| Formula | Symmetry | Case | Theory | Result | lab value |
|---|---|---|---|---|---|
| Be1 Ca2 N2 | I4/mmm | - | an independent-particle absorption spectrum (r²SCAN, shifted to HSE06's gap) | ion-clamped dielectric constant within the independent-particle approximation (IPA) 4.90; IPA birefringence Δn(0) in the static limit 0.229; long-wavelength refractive index (IPA) 2.21; spread in the absorption edge across light polarizations 0.41 eV; computed optical absorption edge minus bandgap 0.97 eV | - |
| As1 H1 Na4 | I4_1/a | - | r²SCAN with independent particles and r²SCAN's gap | ion-clamped dielectric constant within the independent-particle approximation (IPA) 5.97; spread in the absorption edge across light polarizations 0.17 eV | - |
| Br1 Cl1 Te2 Th1 | P-1 | - | an independent-particle absorption spectrum (r²SCAN+D4, shifted to HSE06's gap) | ion-clamped dielectric constant within the independent-particle approximation (IPA) 7.09; IPA birefringence Δn(0) in the static limit 0.954; long-wavelength refractive index (IPA) 2.66; computed optical absorption edge minus bandgap 1.07 eV | - |
| As3 K1 Mg4 | R-3m | gap: HSE06, wavelength: 589, thickness: 500 | PBE with independent particles and HSE06's gap | ion-clamped dielectric constant within the independent-particle approximation (IPA) 7.77 | - |
| Mg2 P2 Se6 | R-3 | - | r²SCAN+rVV10 with independent particles and HSE06's gap | ion-clamped dielectric constant within the independent-particle approximation (IPA) 6.36; Abbe coefficient 12.4; spread in the absorption edge across light polarizations 0.18 eV; maximum theoretical power conversion efficiency (PCE) of a solar absorber layer 500 nm thick 2.0 %; optical absorption coefficient α at 589 nm 0.00 per μm | - |
| Cl1 P1 Si1 | Pnnm | - | an independent-particle absorption spectrum (r²SCAN+D4, shifted to HSE06's gap) | ion-clamped dielectric constant within the independent-particle approximation (IPA) 5.41; spread in the absorption edge across light polarizations 0.15 eV; computed optical absorption edge minus bandgap 0.45 eV | - |
| K2 P2 Sn1 | Ibam | gap: HSE06, wavelength: 589, thickness: 500 | r²SCAN with independent particles and HSE06's gap | ion-clamped dielectric constant within the independent-particle approximation (IPA) 5.85 | - |
| Au1 Cs1 S1 | Cmcm | - | r²SCAN+rVV10 with independent particles and HSE06's gap | ion-clamped dielectric constant within the independent-particle approximation (IPA) 4.58; Abbe coefficient 13.9; maximum theoretical power conversion efficiency (PCE) of a solar absorber layer 500 nm thick 3.7 %; optical absorption coefficient α at 589 nm 0.00 per μm | - |
| In1 Se2 Y1 | R-3m | - | r²SCAN with independent particles and rev-vdW-DF2's gap | ion-clamped dielectric constant within the independent-particle approximation (IPA) 9.50; spread in the absorption edge across light polarizations 0.10 eV | - |
| In2 Mg1 P4 Sn1 | I-4 | - | r²SCAN+rVV10 with independent particles and r²SCAN+rVV10's gap | ion-clamped dielectric constant within the independent-particle approximation (IPA) 9.35; spread in the absorption edge across light polarizations 0.06 eV | - |
| As1 P4 Sc1 | P2_1/m | - | r²SCAN with independent particles and G0W0's gap | ion-clamped dielectric constant within the independent-particle approximation (IPA) 14.13; spread in the absorption edge across light polarizations 0.30 eV; maximum theoretical power conversion efficiency (PCE) of a solar absorber layer 500 nm thick 18.9 % | - |
| Br1 Cl4 Cs1 | P-1 | - | r²SCAN+rVV10 with independent particles and HSE06's gap | ion-clamped dielectric constant within the independent-particle approximation (IPA) 3.86; Abbe coefficient 13.3; spread in the absorption edge across light polarizations 0.23 eV; optical absorption coefficient α at 589 nm 0.00 per μm | - |
| Mo1 P2 Si2 Te2 | P-6m2 | - | r²SCAN+rVV10 with independent particles and HSE06's gap | ion-clamped dielectric constant within the independent-particle approximation (IPA) 12.03; spread in the absorption edge across light polarizations 0.50 eV; maximum theoretical power conversion efficiency (PCE) of a solar absorber layer 500 nm thick 17.2 %; optical absorption coefficient α at 589 nm 11.62 per μm | - |
| Ag1 Ba2 P1 S1 | P6_3/mmc | gap: HSE06, wavelength: 589, thickness: 500 | r²SCAN with independent particles and HSE06's gap | ion-clamped dielectric constant within the independent-particle approximation (IPA) 7.38 | - |
| delafossite CuAlO2 | R-3m | - | r²SCAN+rVV10 with independent particles and HSE06's gap | ion-clamped dielectric constant within the independent-particle approximation (IPA) 4.63; Abbe coefficient 14.6; spread in the absorption edge across light polarizations 0.06 eV; optical absorption coefficient α at 589 nm 0.00 per μm | electronic permittivity = 5.1 (single crystal, in the basal plane, fit to refractive-index dispersion from interference fringes) |
| Cl3 Sc1 Y1 | C2/m | gap: HSE06, wavelength: 1550, thickness: 500 | r²SCAN+rVV10 with independent particles and HSE06's gap | ion-clamped dielectric constant within the independent-particle approximation (IPA) 7.55 | - |
| In1 P1 S4 | I-4 | - | r²SCAN+rVV10 with independent particles and r²SCAN+rVV10's gap | ion-clamped dielectric constant within the independent-particle approximation (IPA) 6.04; Abbe coefficient 9.6; spread in the absorption edge across light polarizations 0.38 eV | - |
| Ag3 Br1 S1 | Pm-3m | - | an independent-particle absorption spectrum (r²SCAN+rVV10, shifted to HSE06's gap) | ion-clamped dielectric constant within the independent-particle approximation (IPA) 5.66; spread in the absorption edge across light polarizations 0.00 eV; computed optical absorption edge minus bandgap 1.17 eV | - |
| Al2 K2 O7 Sb2 | P-3m1 | - | r²SCAN with independent particles and HSE06's gap | ion-clamped dielectric constant within the independent-particle approximation (IPA) 3.10; Abbe coefficient 25.4; spread in the absorption edge across light polarizations 0.39 eV; optical absorption coefficient α at 589 nm 0.00 per μm | - |
| gamma-InSe | - | - | r²SCAN+rVV10 with independent particles and r²SCAN+rVV10's gap | ion-clamped dielectric constant within the independent-particle approximation (IPA) 8.13; spread in the absorption edge across light polarizations 1.19 eV | electronic permittivity = 7 (layered, along c, reflectivity) |
| HfGeTe2Se | P21/m | gap: G0W0, wavelength: 1064, thickness: 500 | r²SCAN+rVV10 with independent particles and G0W0's gap | ion-clamped dielectric constant within the independent-particle approximation (IPA) 12.21 | - |
| Cl6 Sr1 Ti1 | P-1 | - | r²SCAN+rVV10 with independent particles and HSE06's gap | ion-clamped dielectric constant within the independent-particle approximation (IPA) 3.68; Abbe coefficient 13.3; spread in the absorption edge across light polarizations 0.08 eV; maximum theoretical power conversion efficiency (PCE) of a solar absorber layer 500 nm thick 1.0 %; optical absorption coefficient α at 589 nm 0.00 per μm | - |
| Li1 Mo1 Nb1 O6 | Pc | - | r²SCAN with independent particles and HSE06's gap | ion-clamped dielectric constant within the independent-particle approximation (IPA) 5.14; Abbe coefficient 18.5; spread in the absorption edge across light polarizations 0.11 eV; optical absorption coefficient α at 589 nm 0.00 per μm | - |
| Br3 Cs1 Ge1 | Pmc2_1 | - | r²SCAN+rVV10 with independent particles and r²SCAN+rVV10's gap | ion-clamped dielectric constant within the independent-particle approximation (IPA) 5.90; spread in the absorption edge across light polarizations 0.27 eV | - |